VCrSe<sub>2</sub> in C2/m, #12 by PET-OMat-S (machine-learned potential) (remark: doubtful) → atomic volume 17.8 Å³/atom
Pd3Nb2Te8 in Pbam by optB88-vdW (remark: doubtful: the gap is so narrow that the bands may be inverted) → directionally averaged hole effective mass (harmonic mean) 0.528 m_e
cubic perovskite PbSnO<sub>3</sub> by PBE → bulk elastic modulus 146 GPa
tetragonal CsO2 in I4/mmm, at 2 GPa by PET-OMAD-S (machine-learned potential) → atomic volume 20.7 Å³/atom; vs experimental value: CsO2 (I4/mmm) at ambient pressure: volume 24.55 Å³/atom (diffraction)
C in Fmmm, #69, -1% uniaxial strain along [100] by PBEsol → theoretical energy band gap 0.00 eV; vs experimental value: unstrained C (diamond, Fd-3m): band gap 5.33 eV (indirect)
Pb2SiSe4 in P21/c by r²SCAN → lattice parameter a 8.705 angstrom, b lattice parameter 7.303 angstrom, lattice constant c 13.83 angstrom, density ρ 6.021 g/cm3, mean nearest-neighbor separation 2.459 angstrom, lattice parameter β (conventional cell) 107.9 °; vs experimental value: a = 8.567, b = 7.074, c = 13.616 Å (diffraction, on the paper's own axes)
ZrMoN2 in P-3m1, -1.5% biaxial strain in the (11-20) plane by r²SCAN+D3(BJ) → density of states within about 0.2 eV of the Fermi energy 0.322 states/eV per atom, total energy per atom referenced to zero strain 9.749 meV per atom, direction-averaged in-plane stress σ<sub>ip</sub> (positive for tension) -9.617 GPa
wurtzite AlP in P6<sub>3</sub>mc, #186, +1% uniaxial strain along [1-100] by GW (G₀W₀@PBE) → theoretical energy band gap 2.66 eV; vs experimental value: unstrained AlP (F-43m): band gap 2.5 eV (300 K)
SnPbSeTe in P4/mmm, #123 by PBEsol → atomic volume 29.9 Å³/atom
Na<sub>2</sub>SnTeO<sub>6</sub> in R-3, #148 by PBEsol (remark: without LO-TO splitting) → highest Γ-point phonon frequency 779 cm⁻¹
NiHg<sub>4</sub> in Im-3m, #229, at 3 GPa by PET-OMat-S (machine-learned potential) (remark: without LO-TO splitting) → highest Γ-point phonon frequency 216 cm⁻¹
β-GaAlO<sub>3</sub> by r²SCAN → theoretical min. direct gap 4.346 eV; vs experimental value: GaAlO3 (alloy, R-3c): band gap 6.45 eV (film, XPS energy-loss onset)
BiGa<sub>3</sub>Al<sub>2</sub>N<sub>6</sub> in P3m1, #156 by PET-MAD-S 1.6 (machine-learned potential) → lowest optical phonon frequency at Γ (imaginary shown as negative) 45.13 cm⁻¹
Zr<sub>4</sub>Co<sub>7</sub>Ge<sub>6</sub> in Im-3m, #229 by PBE → lattice parameter a 7.881 angstrom, density ρ 8.230 g/cm3, mean nearest-neighbor separation 2.521 angstrom
full-Heusler NbFe<sub>2</sub>Al in Fm-3m, #225 by PBE → bulk elastic modulus 212 GPa
WAl<sub>5</sub> in P6<sub>3</sub>22, #182 by PBE → formation enthalpy -0.16 eV atom⁻¹